Simulation summary

GLLB-SC gives wurtzite MgS in P63mc (+0.8% biaxial strain in the (0001) plane) a computed band gap Eg of 6.16 eV.
PBE gives CdGeN2 in R3m an a of 3.349 Å, a c of 17.41 Å, a D_calc of 6.274 g/cc, a mean nearest-neighbor separation of 1.947 Å, a smallest first-neighbour distance of nitrogen of 1.771 Å and a longest N bond length in the first coordination shell of 2.308 Å.
HSE06@PBE gives Nb2O9Pb4 in P-3m1 a computed Eg (direct) of 3.789 eV.
PBE gives FO2Ta in P42/mmc (pressure: 4.5 GPa) an a of 3.946 Å, a c of 7.718 Å, a D_calc of 6.411 g/cc, a mean nearest-neighbor separation of 1.951 Å, a smallest first-neighbour distance of tantalum of 1.929 Å and a longest Ta bond length in the first coordination shell of 1.973 Å.
SCAN gives AsIMg2 in R3m (under uniaxial strain of -3% in the [11-20] direction) a computed band gap Eg of 1.06 eV.
MS2 predicts that Cu3Au-type Cu3Pd (remark: doubtful) has a ⟨vF⟩ of 6.068 10⁵ m/s.
PBE predicts that Mg2TlAl in F-43m has a computed band gap Eg of 0.00 eV.
SevenNet-0+D3(BJ) (machine-learned potential) gives As4LaLi6Y in P2/m a shear modulus (VRH average) of 33.46 GPa and a Young's modulus E in the Hill approximation of 85.98 GPa.
PBE predicts that ordered NiGe0.5Si0.5 in Pmc21 has an average DOS within approximately ±0.2 eV of the Fermi level of 0.308 states/eV per atom.
PBEsol predicts that GeHfO8Sn2 in Pm has a vt (polycrystal) of 2.605 km/s and a Debye temperature (elastic) of 371.8 K.
LDA predicts that MoNbS4 in P-6m2 (remark: doubtful: it includes the strain energy of another functional's geometry) has an E_form of -1.12 eV/atom.
PBEsol gives Fe2TeSe in R-3m (remark: doubtful) an E_form of 0.16 eV/atom.
Experiment gives unstrained AlC2Ta3 (MAX phase, P63/mmc) a = 3.09, c = 19.15 Å. Experiment gives unstrained AlC2Ta3 (P63/mmc) a density of 12.2 g/cm³ (theoretical density from lattice parameters). PBEsol predicts that AlC2Ta3 MAX phase (+0.75% (10-10) biaxial strain) has a c of 19.29 Å, a D_calc of 12.44 g/cc, a mean nearest-neighbor separation of 2.295 Å, a smallest first-neighbour distance of aluminum of 2.865 Å, a longest Al bond length in the first coordination shell of 3.099 Å and a strain component in the direction normal to (10-10) of -0.398 %.
PBEsol predicts that Hf2N4NbZr in Cmmm has a computed band gap Eg of 0.00 eV.
r2SCAN+rVV10 gives CoGe4NiPd2 in Pm an average DOS within approximately ±0.2 eV of the Fermi level of 0.311 states/eV per atom.
RPBE gives ordered Ga0.5Al0.5P in P3m1 (P3m1 site ordering, fraction of unlike pairs = 50%) a volume per atom of 21.6 Å3/atom.
In experiments on CoLa2O4 (Cmce), the volume is 13.50 Å³/atom (diffraction). PBEsol predicts that CoLa2O4 in I4/mmm has a volume per atom of 12.8 Å3/atom.
LDA gives CN3Ti4 in C2/m (under uniaxial strain of +1.6% in the [100] direction) a volume per atom of 9.4 Å3/atom.
In experiments on SnF2 (P212121), the volume is 18.11 Å³/atom (diffraction). PBEsol gives gamma-SnF2 in P41212 a volume per atom of 17.4 Å3/atom.
Experimentally, unstrained MgSiO3 (R-3) has a highest zone-centre phonon of 802 cm⁻¹ (powder, 293 K, Raman spectroscopy). MACE-MPA-0 (machine-learned potential) gives MgSiO3 in C2/m (-1.5% biaxial strain in the (100) plane) (remark: without LO-TO splitting) an ω_max(Γ) of 1008 1/cm.
MACE-MPA-0 (machine-learned potential) gives Co3Nb2Pt3 in P-4m2 a c44 of 133.8 GPa, a νH of 0.307, a longitudinal sound speed in the polycrystalline material of 5.434 km/s, a vt (polycrystal) of 2.869 km/s and a Debye temperature (elastic) of 394.2 K.
SevenNet-0 (machine-learned potential) predicts that rock-salt LiCl in Fm-3m (+3% biaxial strain in the (111) plane, other dimensions held) has an elastic strain energy of 8.457 meV per atom and an avg. in-plane stress (+ = tension) of 2.413 GPa.
MACE-MPA-0 (machine-learned potential) gives NbZr2O6 in P-3m1 a minimum optical phonon frequency ω_min at the Γ point (imaginary modes negative) of 89.52 1/cm.
WC predicts that Al2CoCu in R3m has an average DOS within approximately ±0.2 eV of the Fermi level of 0.774 states/eV per atom, a ⟨vF⟩ of 3.085 10⁵ m/s, a spin polarization P close to the Fermi level of -49.21 % and a maximum local spin moment of 1.054 μ_B.